Simulation summary

With r²SCAN+rVV10, we obtain for CsSn2F5 (space group Imm2) a mean atomic volume of 19.4 Å³ per atom.

With r²SCAN+rVV10, we obtain for Na5I3Br2 (space group Immm, orthorhombic) a mean atomic volume of 29.9 Å³ per atom.

With DFT (r2SCAN), we obtain for Ti2BeGe2 (space group P4/mbm, tetragonal) a mean atomic volume of 14.8 Å³ per atom.

Calculations on 1T-Lu2CCl2 with r²SCAN+rVV10 yield a mean atomic volume of 20.1 Å³ per atom.

With DFT (r2SCAN), we obtain for LaRu4Bi12 (space group Im-3, cubic) a mean atomic volume of 27.0 Å³ per atom.

With DFT (r2SCAN), we obtain for SrRuZnH6 (space group F-43m) a mean atomic volume of 9.8 Å³ per atom.

Calculations on HfZr3Sb2 (space group P-4m2, tetragonal) with DFT-PBEsol yield a mean atomic volume of 21.8 Å³ per atom.

Calculations on TlSrPS4 (space group P21/m) with r²SCAN+rVV10 yield a mean atomic volume of 26.2 Å³ per atom. In the lab, TlSrPS4 (Pnma) shows a volume of 25.50 Å³/atom (293 K, diffraction).

Calculations on AlSCl7 (space group R3m) with r²SCAN+D4 yield a mean atomic volume of 30.3 Å³ per atom.

Calculations on perovskite NaWO3 with DFT-PBEsol yield a mean atomic volume of 11.6 Å³ per atom. As measured, it has a volume of 11.41 Å³/atom (diffraction).

Calculations on lithium hexafluorosilicate (space group P312, trigonal) with DFT (r2SCAN) yield a mean atomic volume of 9.7 Å³ per atom.

Calculations on strontium metaantimonate (space group C2/m, monoclinic) with hybrid DFT (HSE06) yield a mean atomic volume of 15.0 Å³ per atom. Experiment gives SrSb2O6 (P-31m) a volume of 14.35 Å³/atom (294 K, diffraction).

With DFT (r2SCAN), we obtain for Li2PdH (space group R-3m, rhombohedral) a mean atomic volume of 10.8 Å³ per atom.

Calculations on Na3AgHf2O6 (space group C2/m, monoclinic) with DFT (r2SCAN) yield a mean atomic volume of 12.6 Å³ per atom.

With r²SCAN+rVV10, we obtain for YSeCl (space group Pmmn, orthorhombic) a mean atomic volume of 28.5 Å³ per atom.

Calculations on SrTl2Al2 (space group I4/mmm, tetragonal) with r²SCAN+rVV10 yield a mean atomic volume of 26.1 Å³ per atom.

Calculations on LiYReH6 (space group F-43m, cubic) with DFT (r2SCAN) yield a mean atomic volume of 9.5 Å³ per atom.

Calculations on MoOs2Zn (space group Fm-3m) with DFT (r2SCAN) yield a mean atomic volume of 14.3 Å³ per atom.

Calculations on Li2Ca4Hf9N14 (space group P-3m1, trigonal) with DFT (r2SCAN) yield a mean atomic volume of 12.0 Å³ per atom.

Calculations on titanium triselenide (space group P2_1/m, monoclinic) (no spin) with r²SCAN+rVV10 yield a mean atomic volume of 21.8 Å³ per atom.

With r²SCAN+D4, we obtain for Lu2Se2ClF (space group P21/m) a mean atomic volume of 24.0 Å³ per atom.

With r²SCAN+rVV10, we obtain for BaCaCl8 (space group C2/m, monoclinic) a mean atomic volume of 29.2 Å³ per atom.

With DFT (r2SCAN), we obtain for Lu3Sc2Ga3O12 (space group Ia-3d) a mean atomic volume of 11.8 Å³ per atom.

With DFT (r2SCAN), we obtain for MnP-type nickel germanide a mean atomic volume of 13.3 Å³ per atom. Measurements on NiGe (Pnma) find a volume of 13.40 Å³/atom (diffraction).

Calculations on NaIrO3 (space group Cmcm, orthorhombic) with DFT (r2SCAN) yield a mean atomic volume of 11.2 Å³ per atom.

Calculations on Na5CN2 (space group P-3m1, trigonal) with DFT (r2SCAN) yield a mean atomic volume of 28.0 Å³ per atom.

Calculations on Cs3PtH (space group Pm-3m) with r²SCAN+rVV10 yield a mean atomic volume of 33.9 Å³ per atom.

Calculations on La3Ac2 (space group R-3m, rhombohedral) with r²SCAN+rVV10 yield a mean atomic volume of 39.5 Å³ per atom.

With r²SCAN+rVV10, we obtain for LaIBr2 (space group Cmcm) a mean atomic volume of 32.4 Å³ per atom.

Calculations on AlTeBr3Cl4 (space group R3, rhombohedral) with r²SCAN+D4 yield a mean atomic volume of 38.1 Å³ per atom.

Calculations on germanium dichloride (space group Pnma, orthorhombic) with r²SCAN+rVV10 yield a mean atomic volume of 28.6 Å³ per atom.

Calculations on Zn2BrF3 (space group P2_1, monoclinic) with DFT (r2SCAN) yield a mean atomic volume of 17.4 Å³ per atom.